Compound, Space group, Case, Functional, Remark, Result, experiment
2H-WSe2, P63/mmc, -, GFN1-xTB (tight binding), -, bulk elastic modulus 55 GPa, bulk modulus 72 GPa
rutile-type ZrO2, -, -, rigid-ion Morse (force field), -, average volume per atom 12.8 Å^3/atom, "ZrO2 (P21/c): volume 11.73 Å³/atom (298 K, diffraction)"
WMoO4, Cm, at 4.5 GPa, DFT (LDA), -, average volume per atom 10.3 Å^3/atom, -
GaYN2, Pmc21, same cell size and shape as InGaN2, DFT (LDA), -, calculated energy band gap 1.74 eV, -
Al3InB2N6, Cm, -, PET-MAD-S 1.6 (machine-learned potential), -, enthalpy of formation -0.84 eV per atom, -
GaSbN2, P3m1, 0.5 GPa, vdW-DF2, without LO-TO splitting, top zone-centre optical mode 549 cm-1, -
W3MoSe8, P-6m2, -1% biaxial strain in the (0001) plane, HSE06@PBE, -, calculated Eg (direct) 2.054 eV, -
AlGaAsSb, R3m, +1% (0001) biaxial strain, PET-MAD-S 1.6+D3(BJ) (machine-learned potential), -, energy difference ΔE with respect to the unstrained lattice 2.054 meV atom⁻¹; ⟨σ∥⟩ (tension positive) 1.288 GPa, -
PbGe, F-43m, 4.5 GPa, DFT-PBE, doubtful, enthalpy relative to the NiAs-type phase 85.68 meV atom⁻¹; mean Fermi velocity ⟨vF⟩ 8.018 10⁵ m/s, -
ordered Si0.5Ge0.5, P63/mmc, -, DFT-r2SCAN, without LO-TO splitting, top zone-centre optical mode 257 cm-1, "Si0.5Ge0.5 (diamond-type random alloy, Fd-3m): highest zone-centre phonon 490 cm⁻¹ (film, 300 K, Raman scattering)"
SrF2, Pnma, -, DFT-PBE, doubtful: it includes the strain energy of another functional's geometry, enthalpy of formation -3.88 eV per atom, "SrF2 (Fm-3m): formation enthalpy -1215 kJ/mol, or -4.1975 eV/atom (298 K)"
Mo3VS4Se4, P3m1, +1% biaxial strain in the (0001) plane, PBE+D3(BJ), -, average volume per atom 18.6 Å^3/atom, -
Ga2In2N3As, R3m, -, LAK, doubtful: it includes the strain energy of another functional's geometry, enthalpy of formation -0.15 eV per atom, -
Sn2GePb2, Imm2, -, PET-OMAD-S (machine-learned potential), -, bulk elastic modulus 37 GPa, -
MgGeSn2N4, C2, "[001], [010] shear strain component = +1.5%", DFT-PBE, -, mean nearest-neighbour (NN) spacing 2.044 angstrom; smallest first-neighbour distance of germanium 1.906 angstrom; longest Ge–neighbour distance in the first coordination sphere 2.186 angstrom, -
body-centered cubic Au, -, -, LAK, -, average volume per atom 19.3 Å^3/atom, "Au (Fm-3m): volume 16.88 Å³/atom (293 K, diffraction)"
Al2Ni2CoTi, Amm2, -, MACE-MPA-0 (machine-learned potential), -, average volume per atom 12.6 Å^3/atom, -
Co3O4, Fd-3m, +1.5% uniaxial strain along [001], TPSS, doubtful, calculated energy band gap 0.00 eV, -
Nb2InCsO7, P4/mmm, same cell size and shape as CsLaNb2O7, DFT-PBE, doubtful: the gap is so narrow that the bands may be crossed or inverted, calculated Eg (direct) 0.063 eV, -
GaAlN2, R3m, -, PET-OMAD-S (machine-learned potential), -, enthalpy of formation -0.31 eV per atom, -
V2TiHfO8, Cm, -, DFT-PBEsol, -, a-axis length 12.40 angstrom; b lattice parameter 3.777 angstrom; unit-cell parameter c 6.545 angstrom; ρ 5.178 g/cm^3; mean nearest-neighbour (NN) spacing 1.845 angstrom; lattice angle β of the conventional cell 107.3 deg, -
MoW3S2Se6, Pm, uniaxial strain ∥ [010]: +3%, PBE+D3(BJ), -, "energy difference ΔE with respect to the unstrained lattice 9.624 meV atom⁻¹; σ (uniaxial, tension positive) 5.230 GPa", -
NiZrHfP, Pm, -, DFT (LDA), -, enthalpy of formation -1.08 eV per atom, -
AlGaO3, R3c, -1.5% (0001) biaxial strain, DFT-PBEsol, -, average volume per atom 8.9 Å^3/atom, -